Simulation summary

Crystal	Symmetry	Case	Theory	Remark	Result	experimental value
Mn2Co	I41/amd	-	MACE-MPA-0 (machine-learned potential)	not the ground state	formation enthalpy -0.04 eV atom⁻¹	-
TiSi3O8	C2	neutral interstitial Si, supercell of 24 atoms	TASK	-	theoretical widest DOS gap near the Fermi level E_F 2.758 eV; theoretical E_LUMO − E_HOMO 1.693 eV	-
coesite (silicon dioxide)	C2/c	-	DFT (PBEsol)	-	formation enthalpy -2.86 eV atom⁻¹	formation enthalpy -906 kJ/mol, or -3.13 eV/atom (coesite)
Ni5Pt2	C2/m	(0 0 1) surface, film thickness 11.3 Å	DFT (PBEsol)	-	surface energy σ 2.63 J/m2	-
ordered W0.5Mo0.5STe	Pm	two-dimensional (2D) nanosheet, thickness of 3 layers	optB86b-vdW	doubtful	CBM depth below vacuum 5.04 eV	-
BaSrY2F10	C2/m	-	r2SCAN meta-GGA	doubtful: the cells may differ in a second way, such as a distortion that only some of them made, so their differences needn't come from the stated change	energy relative to the composition-weighted average of SrYF5 and BaYF5 in their Immm forms -8.695 meV/atom	-
HgZn3STe3	Amm2	neutral Zn-on-Hg antisite, 32-atom cell, from the pure elements	PET-MAD-S 1.6+D3(BJ) (machine-learned potential)	-	energy of formation -0.92 eV	-
NiAs-type magnesium telluride	-	(11-20) surface, film thickness 8.4 Å	revTPSS	-	CBM depth below vacuum 3.83 eV	-
Ir3Ru	Pm-3m	(1 1 1) surface, film thickness 4.4 Å	HSE06 hybrid DFT	doubtful: it includes the strain energy of another functional's geometry	surface energy σ 2.77 J/m2	-
AuSb	Fm-3m	(1 1 0) surface, film thickness 6.0 Å	HSE06 hybrid DFT	-	density of states within about 0.2 eV of the Fermi energy 0.461 states/eV per atom	-
Ru2YbP2	I4/mmm	neutral vacant P site, 25-atom cell, chemical potentials of the pure elements	r2SCAN meta-GGA	doubtful	energy of formation 4.27 eV	-
Zn7S3Te4	Imm2	neutral vacant S site (site 2 of 2), supercell of 28 atoms	HSE06 hybrid DFT	-	theoretical widest DOS gap near the Fermi level E_F 1.660 eV; theoretical E_LUMO − E_HOMO 1.660 eV	-
calcium-intercalated graphite (CaC6)	-	Zr incorporated on the Ca sublattice, 1/8 substitution	DFT (PBEsol)	doubtful	substitutional energy 1.18 eV	-
RbK5AsBi	P-6m2	-	SCAN+rVV10	-	volume 41.7 Å³ per atom	-
Co4LaCaGe4	P4/mmm	(1 0 1) surface, film thickness 14.8 Å	r2SCAN meta-GGA	-	density of states within about 0.2 eV of the Fermi energy 0.536 states/eV per atom	-
Zn2MgO3	P-3m1	(10-10) surface, film thickness 5.2 Å	HSE06 hybrid DFT	-	CBM depth below vacuum 4.50 eV	-
RhCo	I41/amd	(001) surface, 12.9 Å film	HSE06 hybrid DFT	doubtful	electron work function 4.54 eV	-
Ga2PdRu	Fm-3m	neutral Pd-on-Ga antisite, 32-atom cell, chemical potentials of the pure elements	DFT (PBEsol)	-	energy of formation 0.56 eV	-
Hf3Sr2S8	C2/m	Br incorporated on the S sublattice (site 1 of 3), 1/16 substitution	r2SCAN meta-GGA	-	substitutional energy 0.96 eV	-
InCr3VTe8	R3m	neutral Te vacancy (next to 3 Cr), 26-atom cell, from the pure elements	DFT (PBEsol)	-	energy of formation 2.10 eV	-
Sn3GeSe4	P2/c	(010) surface, 16.6 Å film	rMS-RPBEl	doubtful: it includes the strain energy of another functional's geometry	surface energy σ 0.11 J/m2	-
ordered Sc0.75In0.25N	Cmmm	neutral In-on-Sc antisite (site 3 of 3), 32-atom cell, chemical potentials of the pure elements	OFR2	doubtful: it includes the strain energy of another functional's geometry	energy of formation 4.41 eV	-
PbMgS2	R-3m	(11-20) surface, film thickness 7.8 Å	r2SCAN meta-GGA	-	ionization potential 5.37 eV	-
pavonite (Bi3AgS5)	-	Sb incorporated on the Bi sublattice (site 1 of 3), 1/18 substitution	HSE06 hybrid DFT	-	theoretical widest DOS gap near the Fermi level E_F 1.163 eV; theoretical E_LUMO − E_HOMO 1.163 eV	undoped Bi3AgS5 (C2/m): band gap 0.6 eV (polycrystal, 295 K, diffuse reflectance absorption edge)
PdCoLa2C	P4/mmm	Cd incorporated on the Pd sublattice, 1/6 substitution	r2SCAN+rVV10	-	substitutional energy 0.81 eV	-
Cu2MgSe2	R-3m	(10-11) surface, film thickness 10.0 Å	HSEsol	-	theoretical lowest direct band-gap energy E_dir 1.538 eV	-
Rb2AsOF5	I4mm	-	DFT (PBEsol)	-	average electron effective mass 0.83 m0	-
MoNb5Ta2AsP7	Cm	intermediate defect pair	SCAN+rVV10	doubtful: it includes the strain energy of another functional's geometry	pair interaction energy E_int (negative values indicate attraction) -0.006 eV	-
ordered MgSn0.75Ge0.25N2	P1	-	HSE06 hybrid DFT	-	density ρ 4.992 g/cm³; mean distance to the closest neighbouring atom 1.999 Å; lattice parameter a 5.379 Å; unit cell dimension b 5.799 Å; c-axis lattice parameter 6.804 Å; average distance d_avg from Ge to the 4 nearest atoms 1.876 Å	-
PbLaSbO6	P312	(11-20) surface, film thickness 10.9 Å	DFT (PBEsol)	-	ionization potential 6.87 eV	-
Na4TlI5	Immm	(010) surface, 6.6 Å film	r2SCAN meta-GGA	-	theoretical lowest direct band-gap energy E_dir 4.267 eV	-
V3Nb2HfN6	P3m1	neutral vacant Hf site, supercell of 48 atoms	DFT (PBEsol)	-	density of states within about 0.4 eV of the Fermi energy 0.395 states/eV per atom	-